Computed values

| Compound | Symmetry | System | Functional | V/N [Å³/atom] | experiment |
|---|---|---|---|---|---|
| rhombohedral NiO | R-3m | uniaxial [11-20] strain of -1.5% | HSE | 9.0 | unstrained NiO (Fm-3m): volume 9.11 Å³/atom (diffraction) |
| monoclinic Cd6Se4TeS | Cm | - | GGA-PBEsol | 28.6 | - |
| tetragonal Ga2Ca3O6 | I4/mmm | external pressure of 6 GPa | PET-OMAD-S (machine-learned potential) | 11.7 | - |
| tetragonal Sn2W | I4/mcm | - | r²SCAN | 20.8 | - |
| K2NiF4-type Rb2MgF4 | I4/mmm | - | AM05 | 16.6 | - |
| tetragonal Ga2Au2Ba | I4/mmm | - | HSE12s | 23.6 | - |
| orthorhombic ZrBiCuS4 | Imma | - | SevenNet-0 (machine-learned potential) | 22.6 | - |
| 3R-GaSe | - | uniaxial [11-20] strain of +0.8% | r2SCAN+D3(BJ) | 24.6 | unstrained GaSe (P63/mmc): volume 24.24 Å³/atom (diffraction) |
| ThCr2Si2-type Rh2SrAs2 | - | uniaxial [001] strain of +2.4% | GGA-PBEsol | 19.5 | - |
| cubic MnCrNb2 | Fm-3m | uniaxial [001] strain of +1% | PET-OMat-S (machine-learned potential) | 14.8 | - |
| hcp Ag | - | biaxial ε∥ = -2%, (11-20) plane | GGA-PBEsol | 16.4 | unstrained Ag (P63/mmc): volume 17.81 Å³/atom (diffraction) |
| tetragonal Cr2SrC2 | I4/mmm | - | HSE | 14.8 | - |
| trigonal Al3GaAsSb3 | P3m1 | - | PBEsol+D3(BJ) | 26.7 | - |
| monoclinic Al2Ga2N3P | Cm | - | MACE-MPA-0 (machine-learned potential) | 13.5 | - |
| D022 Ga3Nb | - | uniaxial [001] strain of +1.6% | PET-OMat-S (machine-learned potential) | 16.3 | unstrained Ga3Nb (I4/mmm): volume 15.69 Å³/atom (diffraction) |
| orthorhombic InAg2Au | F222 | - | vdW-DF-cx | 18.0 | - |
| InGaSb2O8 | P-1 | - | r²SCAN | 11.5 | - |
| hexagonal CdS | P6_3mc | external pressure of 6 GPa | SevenNet-l3i5 (machine-learned potential) | 23.9 | CdS (F-43m) at ambient pressure: volume 24.81 Å³/atom (diffraction) |
| rhombohedral InCuCaBa | R3m | - | HSE | 36.1 | - |
| Hg2Zn3Se4Te | R3m | - | SevenNet-l3i5+D3(BJ) (machine-learned potential) | 26.5 | - |
| rhombohedral Zn2Au2Pd | R-3m | external pressure of 6 GPa | MS0 | 14.5 | - |
| Co4HfTiSi4 | Cmmm | - | r²SCAN | 12.8 | - |
| rhombohedral GaIn3Se2S2 | R3m | biaxial ε∥ = -1%, (0001) plane | rVV10 | 27.3 | - |
| tetragonal GaCaN | P4/nmm | - | r²SCAN | 15.9 | volume 16.05 Å³/atom (diffraction) |
| MgZn3Te4 | P-43m | +1.5% biaxial strain in the (110) plane | LDA | 29.7 | - |
| orthorhombic NbFeO4 | F222 | - | HSE | 12.3 | NbFeO4 (P2/c): volume 10.82 Å³/atom (diffraction) |
| monoclinic NiCo2Ru2 | P2/m | - | MACE-MPA-0 (machine-learned potential) | 12.4 | - |
| rhombohedral InBPSb | R3m | - | GGA-PBEsol | 21.5 | - |
| tetragonal AuAgPt2Zr8 | I4/mmm | biaxial ε∥ = -2.4%, (100) plane | EAM (force field) | 20.9 | - |
| rhombohedral MgSe | R3m | - | GGA-PBEsol | 26.1 | - |
| rhombohedral Al2MgS4 | R-3m | - | PBEsol+D3(BJ) | 19.6 | Al2MgS4 (Pnma): volume 19.10 Å³/atom (diffraction) |
| orthorhombic RuC4O4 | Ibam | - | r2SCAN+rVV10+SOC | 15.0 | RuC4O4 (P21/c): volume 15.31 Å³/atom (100 K, diffraction) |